Computed values

We ran r2SCAN meta-GGA on LaThW2B8 in Amm2 and found that its cell volume per atom is 11.5 Å³ per atom.
We ran r2SCAN meta-GGA on a neutral vacant N site (Va_N) in Nb3CN2 in P-6m2 (calculated in a cell of 24 atoms) and found that its density of states within about 0.4 eV of the Fermi energy is 0.334 states/eV per atom.
We ran DFT (PBE) on a (100) film of TaGa3 (~10 Å thick, outermost Ga replaced by Pd) and found that its calculated E_gap is 0.00 eV.
We ran SevenNet-l3i5+D3(BJ) (machine-learned potential) on a Sb substitutional on Sn (Sb_Sn) in Sr2HfSnO6 in I4/m (1/4 substitution) and found that its energy of substitution is 1.50 eV.
We ran vdW-DF-cx on Ir2RhAl3 in P-3m1 (remark: doubtful: it includes the strain energy of another functional's geometry) and found that its IrAl–RhAl mixing energy (Pm-3m endmembers as reference) is -4.221 meV atom⁻¹.
When ZnFe2O4 (Fd-3m) is measured, the volume is 10.74 Å³/atom (diffraction). We ran CHGNet 0.3.0 (machine-learned potential) on franklinite (zinc iron oxide) (remark: not the ground state) and found that its cell volume per atom is 11.2 Å³ per atom.
When a RbLaO2(11-20) slab in R-3m (7.5 Å thick film) is calculated with DFT (PBE), the calculated minimum direct band gap is 2.039 eV.
We ran DFT (PBEsol) on an In substitutional on Si (In_Si) (site 2 of 2) in 4H-carborundum in P63mc (1/16 substitution) and found that its length of lattice vector a is 3.108 Å, its c is 10.25 Å, its doped-site bond distance d_avg, averaged over the 4 nearest neighbours is 2.116 Å and its relative change in volume per atom is 2.951 %.
We ran DFT (PBE) on a CdHgSSe(11-20) slab in R3m (4.2 Å thick film) and found that its calculated E_gap is 1.84 eV.
Measurements on InP (F-43m) find a volume of 25.27 Å³/atom (diffraction). When indium monophosphide is calculated with PBE+D3(BJ), the cell volume per atom is 25.8 Å³ per atom.
When a neutral vacant O site (Va_O) in ruthenia in P42/mnm (in the ruthenium-rich limit, using a cell of 24 atoms) is calculated with r2SCAN meta-GGA, the formation energy E_f is 2.22 eV.
We ran PBE+D3(BJ) on Ta2PdS6 in C2/m and found that its density of states within about 0.4 eV of the Fermi energy is 0.140 states/eV per atom.